Calculated properties

| Crystal | Symmetry | Case | measured | Theory | Remark | Result |
|---|---|---|---|---|---|---|
| GeSe | P63/mmc | +2.4% biaxial strain in the (10-10) plane, other dimensions held | - | HISS | - | average DOS within approximately ±0.2 eV of the Fermi level 0.023 states/eV per atom; ΔE vs. the undeformed cell 11.46 meV per atom; ⟨σ∥⟩ (tension positive) 3.244 GPa |
| rhombohedral Li7TaO6 | R3 | [11-20]–[1-100] shear strain: +4.5% | - | DFT (PBEsol) | doubtful | electron band mass 2.63 m_0 |
| tetragonal Mg3NbAu4 | P4/mmm | (001) biaxial strain, ε = -1% | - | MS-PBEl | doubtful: the k-mesh, or the interpolation on it, may be too coarse | average DOS within approximately ±0.2 eV of the Fermi level 0.405 states/eV per atom |
| tetragonal Ta4Au | I4/m | - | - | hybrid DFT (HSE06) | - | E_form 0.0 eV per atom |
| ScRu2BP | Cmcm | on the lattice of YRu2BP | - | DFT (PBEsol) | - | average nearest-neighbor distance 2.156 Å; mean distance d_avg of the 4 nearest atoms from the Sc site 2.636 Å |
| orthorhombic Cr3Ni | Cmmm | - | - | DFT (r2SCAN) | - | theoretical band-gap energy 0.0 eV |
| monoclinic C12H20CoN2O12 | C2/m | at p = 1 GPa | - | hybrid DFT (HSE06) | - | maximum atom-resolved spin moment 2.764 μ_B |
| cubic LiTaIrAl | F-43m | - | - | SCAN+rVV10 | - | atomic volume 14 Å3/atom |
| rhombohedral Sn3ZnSe4 | R-3m | - | - | hybrid DFT (HSE06) | - | atomic volume 25 Å3/atom |
| TiPt7 | P-6m2 | - | - | hybrid DFT (HSE06) | - | atomic volume 15 Å3/atom |
| monoclinic Lu2TiNbO7 | Cm | - | - | DFT (PBEsol) | - | atomic volume 15 Å3/atom |
| Li2PbPH | Cmcm | - | - | DFT-LDA | doubtful: it includes the strain energy of another functional's geometry | E_form -0.3 eV per atom |
| orthorhombic Mg3OSe2 | Immm | - | - | DFT-LDA | - | photon energy at which the absorption coefficient reaches 10 μm⁻¹ 3.518 eV; reflectance R at λ = 589 nm 21.72 %; n(589 nm) 2.744; k at 589 nm 0.059; n(193 nm) 2.381; k at 193 nm 2.227 |
| ZnSe | Fm-3m | - | - | RPA@r²SCAN | - | relative energy E_rel (reference: R-3m structure) 160.2 meV per atom |
| hexagonal dinickel silicide | - | - | volume 10.22 Å³/atom (diffraction) | DFT (r2SCAN) | - | atomic volume 11 Å3/atom |
| tetragonal TiPdNi2Ge2 | P4mm | - | - | DFT (PBEsol) | - | magnetic moment per atom 0.0 μ_B/atom |